BaSr4N2S2 in C2/m by MS-B86bl -> E_f -1.12 eV atom⁻¹
Au2ReTi3 in P4/mmm by PET-OMat-S (machine-learned potential) -> E_f -0.44 eV atom⁻¹
CaCoGe2Mn in I-4m2 by LAK (remark: doubtful: it includes the strain energy of another functional's geometry) -> E_f -0.27 eV atom⁻¹
CdSe2Zn in P-4m2 by HSE06 -> E_f -0.81 eV atom⁻¹
HfO4Ti in I41md by r2SCAN -> E_f -3.52 eV atom⁻¹ [measured: HfO4Ti (orthorhombic alpha-PbO2 type, disordered, Pbcn): formation enthalpy -2034 kJ/mol (powder, 298 K, oxide-melt solution calorimetry with tabulated oxide enthalpies)]
AsO5V in P4/nmm by vdW-DF2 -> E_f -1.75 eV atom⁻¹
Al4CuTi in P4/mmm by MACE-MPA-0 (machine-learned potential) -> E_f -0.01 eV atom⁻¹
BiMgPSi in I212121 by HSE06 -> E_f -0.13 eV atom⁻¹
CHf4N3 in Pm-3m by PBEsol -> E_f -1.70 eV atom⁻¹
PdV in P4/mmm by PBEsol -> E_f -0.22 eV atom⁻¹
LiLuTe2 in P3m1 by PBEsol -> E_f -1.20 eV atom⁻¹
Ga2S3Sb2Te3 in R-3m by TM (remark: doubtful: it includes the strain energy of another functional's geometry) -> E_f -0.27 eV atom⁻¹
AlInLi2SSe3 in P1 by r2SCAN -> E_f -1.20 eV atom⁻¹
MoNi6Ru3W2 in C2/m by r2SCAN -> E_f -0.01 eV atom⁻¹
AlMnNi2 in Fm-3m by vdW-DF-C09 -> E_f -0.38 eV atom⁻¹ [measured: AlMnNi2 (alloy, Pm-3m): formation enthalpy -128 kJ/mol (high-temperature direct reaction calorimetry)]
MgCd3Te4 in Amm2 by vdW-DF -> E_f -0.56 eV atom⁻¹
Sr3ZnO4 in Cmmm by AM05 -> E_f -2.38 eV atom⁻¹
AlAsGaSb in R3m by PET-OMAD-S (machine-learned potential) -> E_f -0.19 eV atom⁻¹
Ge2Si7C in R3m by optB86b-vdW -> E_f 0.22 eV atom⁻¹
Ca2N2Sr in P-3m1 by LDA -> E_f -0.94 eV atom⁻¹
AsMgN4P in Cc by LDA (remark: doubtful: it includes the strain energy of another functional's geometry) -> E_f -0.45 eV atom⁻¹
Cu3Sn in I4/mmm by HSE06 -> E_f -0.02 eV atom⁻¹ [measured: Cu3Sn (ε): formation enthalpy -30 kJ/mol]
AgNi4Zr in F-43m by MACE-MPA-0 (machine-learned potential) -> E_f -0.32 eV atom⁻¹
Cd2Mg2SSe3 in P3m1 by LDA (remark: doubtful: it includes the strain energy of another functional's geometry) -> E_f -0.91 eV atom⁻¹